{"compound": "bcc Sn", "system": "pressure: 3 GPa", "method": "SCAN", "cell volume per atom [Å^3/atom]": 25.3, "experiment": "Sn (I41/amd) at ambient pressure: volume 27.06 Å³/atom (298 K, diffraction)"}
{"compound": "AgZn2AlTe4", "space_group": "I-42m", "method": "MACE-MPA-0 (machine-learned potential)", "cell volume per atom [Å^3/atom]": 30.7}
{"compound": "BaYbCu2Se2F2", "space_group": "P4mm", "method": "SevenNet-l3i5 (machine-learned potential)", "cell volume per atom [Å^3/atom]": 18.6}
{"compound": "C2H8INOGe", "space_group": "P-1", "system": "pressure: 4.5 GPa", "method": "PET-OMat-S+D3(BJ) (machine-learned potential)", "cell volume per atom [Å^3/atom]": 9.6}
{"compound": "SnGe3Pb6", "space_group": "I-4m2", "system": "ε_biax = +1.5% in the (001) plane", "method": "PET-MAD-S 1.6 (machine-learned potential)", "cell volume per atom [Å^3/atom]": 35.6}
{"compound": "Ni2Cu7Sn3", "space_group": "P3m1", "method": "MACE-MPA-0 (machine-learned potential)", "cell volume per atom [Å^3/atom]": 14.0}
{"compound": "YSn2", "space_group": "Cmcm", "system": "ε_biax = -1.2% in the (001) plane", "method": "PET-MAD-S 1.6 (machine-learned potential)", "cell volume per atom [Å^3/atom]": 25.9}
{"compound": "Ga5Al2Sb7", "space_group": "I-4m2", "system": "+2.4% uniaxial strain along [001]", "method": "r²SCAN", "cell volume per atom [Å^3/atom]": 29.3}
{"compound": "Ti4MoC2N3", "space_group": "R3m", "method": "PET-OMat-S (machine-learned potential)", "cell volume per atom [Å^3/atom]": 9.9}
{"compound": "AgVF6", "space_group": "R-3", "method": "TM", "cell volume per atom [Å^3/atom]": 13.0}
{"compound": "Rb2CuNiCl6", "space_group": "P-3m1", "system": "ε_biax = -1% in the (0001) plane", "method": "MACE-MPA-0 (machine-learned potential)", "cell volume per atom [Å^3/atom]": 25.9}
{"compound": "SC16 GaAs", "method": "HISS", "cell volume per atom [Å^3/atom]": 20.7, "experiment": "GaAs (F-43m): volume 22.59 Å³/atom (diffraction)"}
{"compound": "Ag2Cu3CoSn2", "space_group": "Pm", "method": "r²SCAN", "cell volume per atom [Å^3/atom]": 15.3}
{"compound": "Fe3Co2", "space_group": "I4/mmm", "method": "PET-OMat-S (machine-learned potential)", "cell volume per atom [Å^3/atom]": 11.4}
{"compound": "HgTe", "space_group": "F-43m", "method": "GGA-PBEsol", "cell volume per atom [Å^3/atom]": 34.5, "experiment": "volume 33.70 Å³/atom (diffraction)"}
{"compound": "W4CuAgGa2", "space_group": "Pm", "system": "+3% biaxial strain in the (001) plane", "method": "HSEsol", "cell volume per atom [Å^3/atom]": 15.6}
{"compound": "Hf3C2Sb", "space_group": "P63/mmc", "system": "+1.5% biaxial strain in the (0001) plane", "method": "r²SCAN", "cell volume per atom [Å^3/atom]": 15.9}
{"compound": "Mg4Pb", "space_group": "P-3m1", "method": "GGA-PBEsol", "cell volume per atom [Å^3/atom]": 24.1}
{"compound": "MgSn3PbSe5", "space_group": "Cm", "system": "-0.5% [001] uniaxial strain", "method": "GGA-PBEsol", "cell volume per atom [Å^3/atom]": 25.7}
{"compound": "Al8Pb", "space_group": "I4/mmm", "method": "r²SCAN", "cell volume per atom [Å^3/atom]": 17.9}
{"compound": "bcc Sb", "method": "GGA-PBEsol", "cell volume per atom [Å^3/atom]": 25.7, "experiment": "Sb (R-3m): volume 30.14 Å³/atom (diffraction)"}
{"compound": "TaRu", "space_group": "P4/mmm", "system": "pressure: 12 GPa", "method": "LAK", "cell volume per atom [Å^3/atom]": 15.7, "experiment": "TaRu (P4/mmm) at ambient pressure: volume 15.37 Å³/atom (diffraction)"}
{"compound": "CsNaOsO4", "space_group": "I-4", "system": "-1% [001] uniaxial strain", "method": "HSE06", "cell volume per atom [Å^3/atom]": 24.0}
{"compound": "SO3", "space_group": "P6322", "method": "r²SCAN", "cell volume per atom [Å^3/atom]": 7.4, "experiment": "SO3 (Pna21): volume 14.49 Å³/atom (diffraction)"}